Calculated properties

perfluoronaphthalene (C₁₀F₈), pressurized to 0.5 GPa; r2SCAN+D3(BJ) (remark: doubtful: two programs disagree under rVV10); lattice constant c: 8.551 Å; change in volume: -4.196 %
CaWMnP2 in I-4m2, +1% uniaxial strain along [100]; PBEsol; lattice constant c: 10.47 Å; density: 7.004 g/cm³; mean distance to the nearest neighbour: 2.505 Å; shortest distance from W to its first shell of neighbours: 2.368 Å; longest distance from W to its first shell of neighbours: 2.374 Å; mean transverse strain: -0.425 %
kesterite CZTSe in I4̄, No. 82, +0.75% biaxial strain parallel to (110); r2SCAN; lattice constant c: 11.47 Å; density: 5.579 g/cm³; mean distance to the nearest neighbour: 2.447 Å; shortest distance from Sn to its first shell of neighbours: 2.587 Å; longest distance from Sn to its first shell of neighbours: 2.593 Å; strain normal to the (110) plane: -0.592 %; vs expt.: unstrained Cu2ZnSnSe4 (I-4): c = 11.347 Å (neutron powder diffraction); unstrained Cu2ZnSnSe4 (tetragonal, I-4): density 5.68 g/cm³
KTlCl₄ in I4₁/a, No. 88, +1.5% biaxial strain parallel to (100); HSE06; lattice constant c: 15.94 Å; density: 3.252 g/cm³; mean distance to the nearest neighbour: 2.582 Å; shortest distance from Cl to its first shell of neighbours: 2.446 Å; longest distance from Cl to its first shell of neighbours: 2.447 Å; strain normal to the (100) plane: -1.351 %; vs expt.: unstrained KTlCl4 (I41/a): a = 6.892, c = 15.327 Å (diffraction)